[PBE] Bi3SbS3Te3, neutral vacant sulfur site (VS) (next to 5 Bi and 1 Sb) in a sheet, 20-site supercell (remark: doubtful): IP = 4.79 eV
[HSE06] (11-20)-oriented CdHgSTe surface [P3m1], 8.9 Å slab: IP = 6.05 eV
[PBE] (1 0 0)-oriented YSc5N6 surface [C2/m], 13.8 Å slab: IP = 3.76 eV
[PBE] (1 0 0)-oriented ordered GeS0.75Se1.25 surface [C2], 5.1 Å slab: IP = 5.34 eV
[PBE] (1 1 0)-oriented double perovskite Ba2ZnMoO6 surface, 11.6 Å slab: IP = 5.44 eV
[SCAN] HfZrSeS5, freestanding sheet (remark: doubtful): IP = 6.04 eV
[r2SCAN+D4+SOC] matlockite-type SrFI, freestanding sheet, 1-layer: IP = 6.79 eV
[LDA] (11-20)-oriented ordered HgS0.6Se0.4 surface [R3m], 6.4 Å slab: IP = 5.72 eV
[vdW-DF-cx] (11-20)-oriented CuPt-ordered In0.5Ga0.5Sb surface [R3m], 8.9 Å slab: IP = 4.51 eV
[PBEsol] (0 0 1)-oriented B1 yttrium nitride surface, 7.4 Å slab: IP = 3.25 eV
[HSE06@PBE] (10-10)-oriented wurtzite zinc oxide surface, 5.6 Å slab: IP = 7.36 eV; vs expt.: ionisation energy 7.82 eV ((10-10) face)
[WC] (1 0 0)-oriented Ga3PAs2 surface [Pmn21], 5.9 Å slab: IP = 5.15 eV
[PBE] ScIn3Te4, (100)-oriented slab, thickness ~8 Å, S replacing the outermost Te atoms: IP = 5.62 eV
[PBEsol] (0 1 0)-oriented BeCd4Se2Te3 surface [Cm], 4.3 Å slab: IP = 5.60 eV
[PBE] aluminum nitride, (10-10)-oriented slab, thickness ~14 Å, Sc replacing the outermost Al atoms: IP = 3.58 eV
[HSE06@PBE] (11-20)-oriented GeSnSSe surface [R3m], 4.0 Å slab: IP = 5.23 eV